DFT results

DFT (PBEsol) gives CuAg2FrS2 in C2/m a bulk modulus of 15 GPa. PBEsol+DMFT predicts that PbFeBa2S6 in P4/mmm has a calculated band gap of 0.00 eV. hybrid DFT (HSE06) gives Al7NiRh2Ru4 in C2/m (remark: doubtful: it includes the strain energy of another functional's geometry) a formation energy of -1.06 eV/atom. DFT (r2SCAN) gives ZrSn2O6 in P-31m an elastic constant C33 of 236.6 GPa, an elastic constant C44 of 133.8 GPa, a Poisson's ratio (Hill average) of 0.284, a longitudinal speed of sound in a polycrystal of 7.272 km/s, a transverse speed of sound in a polycrystal of 3.992 km/s and an elastic Debye temperature of 574.5 K. hybrid DFT (HSE06) gives In2Pd4Zr3 in P-3m1 (under 6 GPa pressure) a volume of 17.6 Å³/atom. PET-OMat-S (machine-learned potential) predicts that PtRh7 in Fmm2 (remark: without LO-TO splitting) has a highest zone-center phonon frequency of 235 cm-1. DFT (r2SCAN) predicts that ScSrSb in I4/mmm has a density of states within about 0.2 eV of the Fermi level of 1.107 states/eV per atom. DFT (r2SCAN) gives Ga2Ni12VTa in I4/mmm (remark: doubtful: the average over energy may be far from the value at the Fermi level itself, and can even change the other way) a density of states within about 0.4 eV of the Fermi level of 0.550 states/eV per atom. rVV10 predicts that C10H18Br2Sb4Te2Sn in P-1 has a formation energy of 0.14 eV/atom. DFT (r2SCAN) gives AlB2N2Sb in P3m1 (on the lattice of AlB2N2As) a reflectance at 589 nm of 15.99 %, a refractive index at 589 nm of 1.657, an extinction coefficient at 589 nm of 0.911, a refractive index at 193 nm of 2.556 and an extinction coefficient at 193 nm of 1.254. DFT (PBEsol) predicts that AgCu2PTe4 in Ama2 (remark: doubtful: it relaxed to a cell whose proportions differ from the given one's by over 8%) has a density of states within about 0.4 eV of the Fermi level of 0.468 states/eV per atom and an energy relative to the I-42m order of 58.66 meV/atom. PET-OMAD-S (machine-learned potential) gives In5Sn3 in P4/mmm (remark: doubtful: it relaxed to a cell whose proportions differ from the given one's by over 8%; without LO-TO splitting) a highest zone-center phonon frequency of 109 cm-1. DFT (PBEsol) predicts that GaAlK2Se4 in P1 has a volume of 29.3 Å³/atom. HSE06+D3 predicts that Sb2AsS2 in C2/m (biaxial ε_∥ = +0.75%, (001) plane) has a volume of 24.3 Å³/atom. Measurements on unstrained Sb2AsS2 (C2/m) find a volume of 24.04 Å³/atom (diffraction). BEEF-vdW predicts that Ni2Fe7 in P-3m1 (biaxial ε_∥ = +2.4%, (0001) plane) has a density of states within about 0.2 eV of the Fermi level of 1.055 states/eV per atom, a spin polarisation near the Fermi level of -71.48 % and a largest spin moment on one atom of 2.676 μB. PET-OMat-S (machine-learned potential) predicts that cesium iodate (CsIO3) in R3m (biaxial ε_∥ = -0.8%, (0001) plane) (remark: without LO-TO splitting) has a highest zone-center phonon frequency of 738 cm-1. AM05 gives Sn3Si in I-42d a density of states within about 0.2 eV of the Fermi level of 0.495 states/eV per atom. DFT (r2SCAN) predicts that Rb2NaCoH6 in P-3m1 has a bulk modulus of 14 GPa. DFT (PBEsol) gives Fe3Se2 in Cmcm a mean distance to the nearest neighbour of 2.374 Å, a lattice constant a of 3.395 Å, a lattice constant c of 6.847 Å and a mean distance from the Fe site to its first shell of neighbours of 2.533 Å. DFT (LDA) predicts that NaSnBr3 in P1 (remark: doubtful: it includes the strain energy of another functional's geometry) has an energy relative to the Cmc21 order of -3.969 meV/atom. optPBE-vdW gives PbZrO3 in Pbam a mean electron effective mass of 0.39 m_e. hybrid DFT (HSE06) gives NiCdF6 in R-3 a mean electron effective mass of 2.91 m_e. HSE06+D3 gives germanium disulfide (GeS2) in P4_2/nmc (under 3 GPa pressure) a volume of 20.6 Å³/atom. Measurements on GeS2 (I-42d) at ambient pressure find a volume of 22.88 Å³/atom (diffraction). HSE06+D3(BJ) gives C11H17NO3 in P1 a calculated band gap of 5.69 eV.